α-GaPO4, +1.5% shear strain between [1-100] and [0001] | r2SCANh (remark: doubtful: the step to a band edge, which was taken from another method's bands, may not hold here) | calculated band gap 6.04 eV [experimental value: unstrained GaPO4 (P3121): band gap = 7.1 eV]
BaZnNF (P4/nmm) | PBE+D3 | calculated band gap 1.53 eV
Pt3Zn3AlPb (Amm2, #38) | LAK | calculated band gap 0.00 eV
MnSiF6 (P4/mmm, #123) | DFT-LDA | calculated band gap 0.00 eV
Ta2Si3C5 (R3m) | DFT (PBE) | calculated band gap 0.00 eV
Cd4SSeTe2 (Pm) | PBE+D3(BJ) (remark: doubtful: the gap is so narrow that the bands may be crossed or inverted) | calculated band gap 0.11 eV
Sr2ZrTiO6 (P4/mmm, #123), at 5 GPa | DFT-LDA | calculated band gap 2.31 eV
cubic perovskite LaAlO3 | GW (G0W0 from PBE) | calculated band gap 4.83 eV [experimental value: LaAlO3 (perovskite): band gap = 5.6 eV (d-state bandgap)]
Ni3Pd (Pm-3m, #221), on the lattice of PdPt3 | r2SCAN meta-GGA | calculated band gap 0.00 eV
ZrSn3S8 (R-3m, #166), -1% uniaxial strain along [0001] | HSE06@PBE | calculated band gap 1.54 eV
TaNb3N4 (P3m1) | DFT (PBEsol) | calculated band gap 0.00 eV
Ta2ZrC3 (Immm, #71), on the lattice of Ta2TiC3 | DFT (PBEsol) | calculated band gap 0.00 eV
ordered Ba0.75Sr0.25Te (Pm-3m, #221), +1% uniaxial strain along [110] | HSE06@PBE | calculated band gap 2.16 eV
ordered W0.5Mo0.5O3 (Pmn21, #31) | HSE06@PBE | calculated band gap 3.00 eV
InAl5As6 (Pmm2, #25) | HSE06@PBE | calculated band gap 1.90 eV
MgMnOSe (Pm, #6), +2% biaxial strain in the (010) plane, other dimensions held | DFT (PBEsol) | calculated band gap 0.00 eV
In3AlGa2P6 (P31m) | HSE06@PBE | calculated band gap 1.55 eV
B1 RbF | GW (G0W0 from PBE) | calculated band gap 8.85 eV [experimental value: band gap = 10.3 eV (NaCl structure)]
SrCdAsF (P4/nmm, #129) | HSE06@PBE | calculated band gap 1.73 eV
ThRu3Si2 (P6/mmm, #191), +3% biaxial strain in the (11-20) plane | LAK | calculated band gap 0.00 eV
ordered GeS0.25Te0.75 (Pm, #6) | HSE06 hybrid DFT (remark: doubtful: the step to a band edge, which was taken from another method's bands, may not hold here) | calculated band gap 0.65 eV
h-ScN (P63/mmc, #194) | GW (G0W0 from PBE) | calculated band gap 1.45 eV [experimental value: ScN (Fm-3m): band gap = 0.9 eV]
GaAl2N3 (P3m1, #156), +1.5% biaxial strain in the (10-10) plane, other dimensions held | GW (G0W0 from PBE) | calculated band gap 4.08 eV [experimental value: GaAl2N3 (alloy, P63mc): band gap = 4.87 eV (film, optical transmittance and reflectance)]
Hg2Mn4Se5Te (P3m1, #156) | DFT (PBEsol) | calculated band gap 0.00 eV